First-principles data

[rev-vdW-DF2] W2SeTe3 (space group P3m1), -3% uniaxial strain along [1-100]: lattice constant a = 3.403 Å, lattice constant c = 13.94 Å, density = 9.683 g/cm³, mean distance to the nearest neighbour = 2.657 Å, shortest distance from Te to its first shell of neighbours = 2.708 Å, longest distance from Te to its first shell of neighbours = 2.736 Å
[DFT-HSE06] ZrPtS₄ (space group P2/m): calculated band gap = 1.3 eV
[DFT-PBEsol] 4H-Au (space group P6₃/mmc) (remark: without LO-TO splitting): highest zone-center phonon = 148 cm-1
[DFT-PBE] rutile-type ZrO₂, in the unit cell of SnO₂: lowest optical phonon at the zone centre (negative if imaginary) = 85.50 cm⁻¹
[PBE+D3(BJ)] InVTe₄ (space group P-6m2): volume = 27 Å³/atom
[PET-OMat-S (machine-learned potential)] Al₂GaNAs₂ (space group P3m1): volume = 19 Å³/atom
[DFT-r2SCAN] CaNi4O7 (space group C2/c): magnetic moment = 0.0 μB/atom
[vdW-DF-C09] Al₂MoO₆ (space group P-31m): hole mass (harmonic mean over directions) = 0.752 m_e
[GFN1-xTB (tight binding)] WZrSe₄ (space group P3m1) (remark: doubtful: it relaxed to a cell whose proportions differ from the given one's by over 8%): density of states within about 0.2 eV of the Fermi level = 0.462 states/eV per atom
[GFN1-xTB (tight binding)] Si (space group C2/m), [100] axis strained uniaxially by +2.4%: lowest optical phonon at the zone centre (negative if imaginary) = 89.99 cm⁻¹
[revPBE] wurtzite BeTe (space group P63mc): volume = 23 Å³/atom
[PET-OMat-S (machine-learned potential)] MnCoNiGe (space group F-43m): lowest optical phonon at the zone centre (negative if imaginary) = 166.9 cm⁻¹
[MACE-MPA-0 (machine-learned potential)] HfGe₂TaO₈ (space group C222): shear modulus (Hill average) = 54.40 GPa, Young's modulus (Hill average) = 144.1 GPa, Poisson's ratio (Hill average) = 0.325, longitudinal speed of sound in a polycrystal = 5.505 km/s, transverse speed of sound in a polycrystal = 2.805 km/s, elastic Debye temperature = 401.5 K
[DFT-PBEsol] CdZn₄Se₅ (space group I-4m2), -2% (100) biaxial strain: electron effective mass = 0.09 m_e
[Stillinger-Weber (force field)] Cd₂Zn₈S₈TeSe (space group Pm): volume = 22 Å³/atom
[RPBE] Cd₂PI (space group R3m) (remark: doubtful: the gap is so narrow that the bands may be inverted): electron effective mass = 0.08 m_e
[PET-OMAD-S (machine-learned potential)] B2 CoAl (space group Pm-3m): volume = 11 Å³/atom
[PBE0@PBE] GeSiC2 (space group P-6m2), +0.75% biaxial strain in the (0001) plane: calculated smallest direct gap = 2.900 eV
[PW91] NbMoN₂ (space group P-6m2), -1% (0001) biaxial strain: density of states within about 0.2 eV of the Fermi level = 0.487 states/eV per atom, mean Fermi velocity = 3.689 10⁵ m/s, energy relative to the unstrained cell = 4.199 meV/atom, mean in-plane stress, positive in tension = -6.534 GPa
[GLLB-SC] InGa₂N₃ (space group P3m1): electron effective mass = 0.13 m_e
[DFT (LDA)] Pb2TiNbO6 (space group P4/mmm): magnetic moment = 0.0 μB/atom
[PBE+D4] NaLi2Bi3S6 (space group C2/m), +3% biaxial strain in the (010) plane: electron effective mass = 0.25 m_e
[DFT-PBEsol] Cr₄S₃OBr₄, two-dimensional (2D) nanosheet, biaxial strain ε∥ = +2%: mean distance to the nearest neighbour = 2.302 Å, height between the outermost atoms = 5.518 Å, shortest distance from O to its first shell of neighbours = 2.065 Å, longest distance from O to its first shell of neighbours = 2.200 Å
[DFT-PBE] TiVNi2Al (space group P42/mnm): magnetic moment = 0.0 μB/atom
[DFT-PBEsol] SbRuO₃ (space group P4mm): formation energy = -0.8 eV/atom
[DFT-r2SCAN] HgZnS₂ (space group Cm), +0.8% (001) biaxial strain: electron effective mass = 0.11 m_e
[DFT-PBE] fcc Ca, under 2 GPa: volume = 38 Å³/atom [experiment: Ca (Fm-3m) at ambient pressure: volume 43.34 Å³/atom (diffraction)]
[DFT-PBE] Fe₂Co₃Ni₃ (space group P-4m2): formation energy = -0.1 eV/atom
[DFT-PBEsol] SrSnTi2O6 (space group P4/mmm): density = 5.589 g/cm³, mean distance to the nearest neighbour = 2.107 Å, lattice constant a = 3.895 Å, lattice constant c = 7.797 Å, mean distance from the Sn site to its 12 nearest neighbours = 2.768 Å
[DFT-PBE] HfAuGa (space group P-6m2), +1.5% (0001) biaxial strain: lattice constant a = 4.548 Å, lattice constant c = 6.226 Å, density = 13.26 g/cm³, mean distance to the nearest neighbour = 2.760 Å, shortest distance from Ga to its first shell of neighbours = 2.628 Å, longest distance from Ga to its first shell of neighbours = 2.628 Å
[PBEsol+SOC] rock-salt CsCl (space group Fm-3m), +2% (001) biaxial strain: energy relative to the unstrained cell = 3.052 meV/atom, mean in-plane stress, positive in tension = 0.652 GPa
[PET-OMAD-S (machine-learned potential)] ScHfMo₂Ga₂ (space group Amm2), [010] axis strained uniaxially by +1.5%: volume = 17 Å³/atom